DFT results

[PBE] ordered Mg0.5Zn0.5O (R3m, rhombohedral), uniaxially strained by -1.2% along [11-20]: volume = 12.2 Å³ per atom
[PBE] ordered Ga0.5Al0.5Sb (P-4m2, tetragonal): volume = 30.1 Å³ per atom
[Stillinger-Weber (force field)] Cd3SeTe2 (Cm), Cm order with 39% unlike pairs: volume = 31.8 Å³ per atom
[r2SCAN] CuAu-ordered Ga2SbAs (P-4m2): volume = 25.7 Å³ per atom
[PBEsol] Fe3CoPd3 (I4mm): volume = 12.8 Å³ per atom
[PBE+D3(BJ)] TaWSe2Te2 (P-6m2, hexagonal), +1.5% (0001) biaxial strain: volume = 22.8 Å³ per atom
[rigid-ion Morse (force field)] ordered Sn0.5Si0.5O2 (Cmmm, orthorhombic), uniaxially strained by -1% along [001]: volume = 10.0 Å³ per atom
[PET-MAD-S 1.6 (machine-learned potential)] WMoN2 (Pmc21), -1.6% biaxial strain in the (010) plane: volume = 9.9 Å³ per atom
[LDA] InAlO3 (R3m, rhombohedral), uniaxially strained by +0.8% along [0001]: volume = 10.7 Å³ per atom
[PBEsol] rock-salt ZrC (Fm-3m): volume = 12.7 Å³ per atom; vs measured: volume 12.98 Å³/atom (298 K, diffraction)
[PBEsol] La2ZnSnO6 (P4/mmm, tetragonal): volume = 12.9 Å³ per atom
[r2SCAN] PtCu3 (C2/m, monoclinic), -2.25% (100) biaxial strain: volume = 12.3 Å³ per atom
[rev-vdW-DF2] GaN (gallium nitride) (P6_3/mmc, hexagonal): volume = 15.8 Å³ per atom; vs measured: GaN (P63mc): volume 11.52 Å³/atom (diffraction)
[PET-OMAD-S (machine-learned potential)] Mo3P (I-42m): volume = 14.2 Å³ per atom; vs measured: volume 14.46 Å³/atom (173 K, diffraction)
[PET-OMat-S+D3(BJ) (machine-learned potential)] Bi3Sb3Se4Te5 (Cm): volume = 30.6 Å³ per atom
[PET-MAD-S 1.6 (machine-learned potential)] TaNbO5 (Pmn21), +0.8% biaxial strain in the (001) plane: volume = 14.0 Å³ per atom
[SevenNet-0 (machine-learned potential)] HfZrSnO6 (P3m1, trigonal): volume = 11.3 Å³ per atom
[MACE-MPA-0 (machine-learned potential)] Pb2ZrNbO6 (P4/mmm, tetragonal), uniaxially strained by -0.75% along [001]: volume = 14.3 Å³ per atom
[PBE] ScGaO3 (R32, rhombohedral), -1% (0001) biaxial strain: volume = 10.9 Å³ per atom
[PBEsol] Li4LaNbN4 (P2/m, monoclinic): volume = 11.1 Å³ per atom
[SevenNet-l3i5 (machine-learned potential)] Co3NiSi8 (I4/mmm, tetragonal), +0.75% (001) biaxial strain: volume = 12.9 Å³ per atom
[PBE+D3(BJ)] WMo2S6 (Cm, monoclinic), uniaxially strained by -0.75% along [010]: volume = 17.2 Å³ per atom
[PET-OMat-S+D3(BJ) (machine-learned potential)] ordered MoS0.25SeTe0.75 (P3m1, trigonal), +2% (0001) biaxial strain: volume = 21.6 Å³ per atom
[PET-OMAD-S+D3(BJ) (machine-learned potential)] K4InTaCl12 (R-3m, rhombohedral), +1.5% (0001) biaxial strain: volume = 26.2 Å³ per atom
[PBE] CaMg4Hf (P-6m2, hexagonal): volume = 24.7 Å³ per atom
[PBE] CaGe (Cmcm, orthorhombic): volume = 25.2 Å³ per atom
[PBE] Rb2PbO3 (Cmc2_1, orthorhombic): volume = 21.3 Å³ per atom; vs measured: volume 20.34 Å³/atom (diffraction)
[PBE] ordered CdTe0.5S0.5 (P-4m2, tetragonal): volume = 30.9 Å³ per atom
[rVV10] LuSnPBr (R3m, rhombohedral), uniaxially strained by -1.5% along [0001]: volume = 27.8 Å³ per atom
[rev-vdW-DF2] ordered WSnS2.5Te1.5 (P3m1, trigonal), -1% (0001) biaxial strain: volume = 22.4 Å³ per atom
[r2SCAN] Ti3Sn (Pm-3m): volume = 18.0 Å³ per atom
[PBE+D3(BJ)] AlBP2 (P-6m2, hexagonal): volume = 19.3 Å³ per atom